| formula | space group | system | functional | remark | result | measured |
|---|---|---|---|---|---|---|
| rhombohedral N8 Si3 Zr3 | No. 146 | +1.2% (0001) biaxial strain | DFT (PBEsol) | - | lattice parameter a 9.292 Å; cell parameter along the c axis 6.661 Å; density 4.701 g/cc; average nearest-neighbor distance 1.814 Å; minimum distance from Si to its nearest neighbors 1.720 Å; longest center-to-vertex distance in the Si coordination polyhedron 1.833 Å | - |
| hexagonal C1 Zr1 | No. 187 | - | RPBE | - | mean atomic volume 13.8 Å3/atom | C1 Zr1 (Fm-3m): volume 12.98 Å³/atom (298 K, diffraction) |
| monoclinic Ni2 Pd1 Pt1 | No. 12 | under uniaxial strain of +2% in the [100] direction | DFT (PBEsol) | - | longest center-to-vertex distance in the Pd coordination polyhedron 2.657 Å; average transverse strain -0.541 % | - |
| tetragonal Fe2 Mn1 Pt1 | No. 139 | - | DFT (PBEsol) | not the ground state | enthalpy of formation 0.01 eV atom⁻¹ | - |